compound, space group, system, expt., method, remark, result
Mg5O6Zn, -, "(100)-oriented slab, thickness ≈ 13 Å, Sn substituted for the outermost Mg", -, HSE06@PBE, -, calculated minimum direct energy gap 3.074 eV
ε-InSe, P-6m2, "sheet, 2 layers", "InSe (layered, R3m): electron affinity = 4.45 eV (few layers)", PBE+D3(BJ), -, CBM depth below vacuum 4.6 eV
rhombohedral CIn2Te, R3m, -, -, PET-OMat-S (machine-learned potential), without LO-TO splitting, highest optical phonon frequency at Γ 471 cm^-1
SeTeZr, -, 2D form, -, DFT-PBEsol, -, IP 5.1 eV
WMo7N8, Pmm2, "neutral Mo vacancy (site 1 of 5), 32-atom cell", -, DFT-r2SCAN, -, N(E) within ~0.4 eV of E_F 0.331 states/eV per atom
Pt2SSe3, Pm, "Ga substituting for Pt (next to 2 S and 4 Se), 1 in 8", -, DFT (LDA), -, N(E) within ~0.4 eV of E_F 0.228 states/eV per atom
monoclinic ordered Sn0.5Ge1.5SiN4, Pm, "neutral vacancy on the nitrogen sublattice (site 8 of 8), pure-element reservoirs, 28-atom supercell", -, PET-OMat-S (machine-learned potential), -, energy of formation 3.7 eV
trigonal ordered Ge0.375Si0.625, P3m1, "neutral vacancy on the silicon sublattice (site 5 of 5), 32-atom cell, Si-rich growth conditions", -, DFT (LDA), -, energy of formation 2.6 eV
monoclinic ordered Si0.5Ge2.5N4, Pm, "neutral vacancy on the germanium sublattice (site 3 of 5), 28-atom simulation cell", -, DFT-r2SCAN, -, average outward displacement of the defect's nearest neighbors -0.009 Å; maximum host-atom displacement 0.293 Å
rhombohedral BaClPSn, R3m, "2D form, 1L nanosheet", -, LAK, -, calculated minimum direct energy gap 1.709 eV
trigonal Ge2SeSnTe2, P3m1, -, -, PET-OMAD-S (machine-learned potential), -, E_f -0.2 eV atom⁻¹
monoclinic BiSbTe3, P2/m, -, -, PBE+D4, doubtful: it includes the strain energy of another functional's geometry, E_f -0.2 eV atom⁻¹
rhombohedral ordered Cd0.5Zn0.5Se(11-20) surface, R3m, 12.6 Å thick film, -, DFT-PBE, -, surface formation energy 0.2 J m-2
SOD-MgO(001) surface, -, 3.8 Å thick film, MgO (Fm-3m): ionisation energy = 6.7 eV (MIES), DFT-r2SCAN, -, IP 3.9 eV
trigonal ordered Ga0.5Al0.5P, P3m1, -, -, DFT-r2SCAN, -, E_f -0.6 eV atom⁻¹
Al3GaN4, Pm-3m, "Se substituting for N (next to 6 Al), 1 in 16", -, DFT-PBEsol, doubtful, net μ_spin per cell 0.339 μ_B; largest single-site spin moment (m_max) 0.018 μ_B
FeSi-type OsSi, -, "neutral vacancy on the silicon sublattice, 32-atom simulation cell", -, DFT-PBEsol, -, calculated energy gap between occupied and unoccupied states 0.000 eV
trigonal CuO2Zn, P3m1, "gallium at the zinc position, x_Ga = 11.1%", -, DFT-r2SCAN, -, "cell parameter a 3.201 Å; c 5.252 Å; ⟨d_NN⟩ (dopant site, 4-fold coordination) 1.865 Å; volume change per atom 0.400 %"
Hf2SSe2Te, P3m1, "neutral Te interstitial, 24-atom cell", -, r2SCAN+D3(BJ), -, maximum host-atom displacement 1.387 Å
cubic AgCdLi2(110) surface, F-43m, 9.1 Å thick film, -, DFT-PBE, -, work function Φ 3.8 eV
monoclinic AgP2(001) surface, P2_1/c, 7.1 Å thick film, -, DFT-PBEsol, -, CBM depth below vacuum 5.1 eV
orthorhombic ordered In0.25Ga0.25Al0.5P0.75As0.25, Ima2, -, -, PET-OMAD-S (machine-learned potential), -, E_f -0.4 eV atom⁻¹
tetragonal ordered Ge0.5Si0.5O2, I4_1md, "gallium at the germanium position, sublattice concentration 1/6", -, DFT-PBEsol, -, "cell parameter a 6.107 Å; c 5.596 Å; ⟨d_NN⟩ (dopant site, 6-fold coordination) 1.929 Å; volume change per atom 0.734 %"
rhombohedral graphite (C), -, -, volume = 8.74 Å³/atom (diffraction), DFT (LDA), -, volume per atom 9 A^3/atom